First-principles data

HSE gives CaSc2TiO6 (R-3) a C33 of 139.8 GPa, a C44 of 38.81 GPa, a ν (Hill average) of 0.253, a polycrystalline longitudinal elastic wave velocity vl of 7.667 km/s, a vt (polycrystal) of 4.409 km/s and a Debye temperature from elastic wave velocities of 617.2 K.
PET-OMAD-S (machine-learned potential) predicts that Y₂PdCd (P4/mmm, tetragonal) has a GH of 29.07 GPa, an E_Hill of 77.25 GPa, a C11 of 108.8 GPa, a C12 of 59.39 GPa, a C13 of 61.03 GPa and a C33 of 96.76 GPa.
r²SCAN predicts that LiVTe₂ (P6₃/mmc, hexagonal) (+1% biaxial strain in the (0001) plane) has a V/N of 22.0 Å^3/atom.
WC predicts that half-Heusler VNiSb (at 2.5 GPa) has a net magnetization of 0.65 μB per atom.
r²SCAN predicts that LaCo₂B₂ (I4/mmm, tetragonal) (at 12 GPa) has a ΔV/V0 of -7.114 %.
DFT-LDA gives TaPtGa (F4̄3m, cubic) a calculated lowest direct band-gap energy E_dir of 0.951 eV.
HSE gives YBS3 (C2/m) a calculated lowest direct band-gap energy E_dir of 2.661 eV.
In the lab, AlAs (zincblende, F-43m) at ambient pressure shows a band gap of 2.13 eV (300 K, indirect). GGA-PBEsol predicts that WZ AlAs (at 4 GPa) has a calculated bandgap energy of 1.62 eV.
SevenNet-0 (machine-learned potential) predicts that Sr₂ZnCdO₂Te₂ (Cm, monoclinic) has an enthalpy of formation of -1.58 eV/atom.
PET-OMAD-S+D3(BJ) (machine-learned potential) predicts that half-Heusler TiIrAs (F4̄3m, cubic) has a V/N of 16.5 Å^3/atom.
In experiments on LaAuSb2 (P4/nmm), a = 4.436, c = 10.432 Å (diffraction). r²SCAN predicts that LaAuSb₂ (P4/nmm, tetragonal) has a density of 9.071 g/cm^3, an average nearest-neighbor distance of 3.034 Å, an a-axis length of 4.448 Å, a c of 10.72 Å and an avg. NN distance at the Au site (4 neighbors) of 2.855 Å.
GGA-PBEsol predicts that TiZrW₂N₄ (Amm2, orthorhombic) has a V/N of 10.3 Å^3/atom.
PET-OMat-S (machine-learned potential) gives Li₂ScTlS₂Se₂ (P1, triclinic) an enthalpy of formation of -1.07 eV/atom.
vdW-DF-cx gives TiPtFeAl (I4̄m2, tetragonal) an electronic density of states near the Fermi level (within about 0.4 eV) of 0.519 states/eV per atom, a spin polarization ratio near the Fermi energy of 53.92 % and a largest atomic spin magnetic moment of 1.083 μB.
HSE predicts that Zr2TaCN (C2) has a calculated bandgap energy of 0.00 eV.
PET-MAD-S 1.6 (machine-learned potential) predicts that MoZr₂N (Immm, orthorhombic) has a GH of 45.85 GPa, an E_Hill of 124.3 GPa, a ν (Hill average) of 0.355, a polycrystalline longitudinal elastic wave velocity vl of 5.260 km/s, a vt (polycrystal) of 2.490 km/s and a Debye temperature from elastic wave velocities of 328.2 K.
r²SCAN+SOC gives BaPdZn2Sn (Imm2) (at 2 GPa) a calculated bandgap energy of 0.00 eV.
GGA-PBEsol predicts that LaZnSi (P6₃/mmc, hexagonal) has a lowest zone-centre optic mode frequency (negative when imaginary) of 102.4 cm-1.
r²SCAN+rVV10 predicts that Ta₃VC₄ (Pm3̄m, cubic) has an electronic density of states near the Fermi level (within about 0.4 eV) of 0.433 states/eV per atom.
PET-MAD-S 1.6 (machine-learned potential) gives PbTiSe₃ (P1̄, triclinic) an incompressibility of 28 GPa.
r²SCAN predicts that BeCu₂SiTe₄ (I4̄2m, tetragonal) has a lowest zone-centre optic mode frequency (negative when imaginary) of 69.18 cm-1.
MVS gives Nb₃B₄ (Immm, orthorhombic) an electronic density of states near the Fermi level (within about 0.2 eV) of 0.282 states/eV per atom.
rVV10 predicts that Hf₂Ti₂SSe₇ (P3m1, trigonal) (remark: without LO-TO splitting) has a maximum zone-center phonon frequency (no LO-TO splitting) of 303 cm-1.
GGA-PBEsol gives BaSr₃Mg₂P₄ (Cm, monoclinic) a V/N of 27.0 Å^3/atom.
GGA-PBEsol gives Cu₁₀InSn (C2/m, monoclinic) (-0.8% biaxial strain in the (010) plane) a lowest zone-centre optic mode frequency (negative when imaginary) of 48.33 cm-1.
DD-r²SCANH predicts that Sc₃In₃Ga₂N₈ (P2/m, monoclinic) (+1.2% biaxial strain in the (010) plane) has a calculated lowest direct band-gap energy E_dir of 2.573 eV.
In the lab, Pt (Fm-3m) shows a band gap of 0 eV (a metal, no gap). DFT-LDA predicts that Pt (I4/mmm) has a calculated bandgap energy of 0.00 eV.
In experiments on Ni0.75Au0.25 (alloy, Fm-3m), the saturation moment per atom is 0.32 μB (quenched solid solution, from saturation magnetisation extrapolated to 0 K). r²SCAN predicts that L12 AuNi₃ has a net magnetization of 0.54 μB per atom.
PBEsol+U predicts that GdTaO₄ (P2/c, monoclinic) (+1.5% shear strain between [010] and [100]) has a largest atomic spin magnetic moment of 6.847 μB.
HSE gives Mg2Hg2SSe3 (P3m1) a V/N of 27.0 Å^3/atom.
revTPSS gives Nb₂CSi (P6₃/mmc, hexagonal) an electronic density of states near the Fermi level (within about 0.2 eV) of 0.344 states/eV per atom.
GGA-PBEsol gives BaLi₂Te₂ (I4/mmm, tetragonal) (remark: doubtful) an effective mass of electrons of 0.37 m_e.